Calculations on TlThSe in P4/nmm, no. 129 with DFT-r2SCAN yield a volume of 27 Å3/atom. With DFT-r2SCAN, we obtain for TbLuW2C3 in Cm a volume of 14 Å3/atom. With r2SCAN+rVV10, we obtain for KSbTe2 in C2/c, no. 15 a volume of 39 Å3/atom. Calculations on HgO in Cmcm with r2SCAN+rVV10 yield a volume of 17 Å3/atom. Experiment gives HgO (Imm2) a volume of 16.13 Å³/atom (diffraction). Calculations on Cs2BiReO6 in C2/c, no. 15 with DFT-r2SCAN yield a volume of 25 Å3/atom. Calculations on cubic BAs in F-43m with r2SCAN+rVV10 yield a volume of 14 Å3/atom. In the lab, it shows a volume of 13.63 Å³/atom (diffraction). Calculations on CsNbF6 (cesium hexafluoroniobate) in R-3, no. 148 with DFT-r2SCAN yield a volume of 18 Å3/atom. When CsNbF6 (R-3) is measured, the volume is 18.22 Å³/atom (diffraction). Calculations on LiZrCd2 in Fm-3m, no. 225 with DFT-r2SCAN yield a volume of 20 Å3/atom. With r2SCAN+rVV10, we obtain for RbAgTe in I41md, no. 109 a volume of 33 Å3/atom. With DFT-r2SCAN, we obtain for Pt4Cu3In in Im-3m, no. 229 a volume of 14 Å3/atom. Calculations on ThHfSn in P4/nmm with DFT-r2SCAN yield a volume of 27 Å3/atom. Calculations on Ga4GeS4 in I-4, no. 82 with DFT-r2SCAN yield a volume of 22 Å3/atom.